Calculated properties

face-centered cubic Pd
functional: GFN1-xTB (tight binding)
volume: 15.8 Å³ per atom
experimental value: volume 14.75 Å³/atom (diffraction)

HfTi3AlN3 in P-3m1, -1% uniaxial strain along [0001]
functional: CHGNet 0.3.0 (machine-learned potential)
volume: 12.0 Å³ per atom

hexagonal Ga$_2$TeSe in P$\bar{6}$m2, No. 187, at 4 GPa
functional: LDA
volume: 23.8 Å³ per atom

MgAl2ZrO6 in Pmma, Pmma order with 67% unlike pairs
functional: MACE-MPA-0 (machine-learned potential)
volume: 9.8 Å³ per atom